Calculated properties

r2SCAN run on Al₃₉Ti₁₉Zr₂ (001) surface (Pmm2) finished: surface energy per unit area = 1.58 J/m2
r2SCAN run on Ca7Mn16BeAs16 (Cm) finished: rigidity modulus = 37 GPa, modulus of elasticity in tension = 91 GPa
r2SCAN+rVV10 run on In₃Nb₂O₄ (R3̄m) finished: ΔE_f = -1.83 eV per atom
HSE06 run on strontium zincate (Pnma) finished: average volume per atom = 13.8 Å3/atom; vs experiment: volume = 13.90 Å³/atom (diffraction)
r2SCAN run on Al₄As₆O₂₁ (P6̄2c) finished: net magnetic moment μ = 0.00 μB per atom
r2SCAN+rVV10 run on AgCdTe₂Tl (001) surface (Pnma) finished: ionization potential (IP) = 5.25 eV
r2SCAN run on CaCu₄La (Imm2) finished: rigidity modulus = 21 GPa, modulus of elasticity in tension = 58 GPa
r2SCAN run on Ce₂O₆Zr (Ccce) finished: net magnetic moment μ = 0.00 μB per atom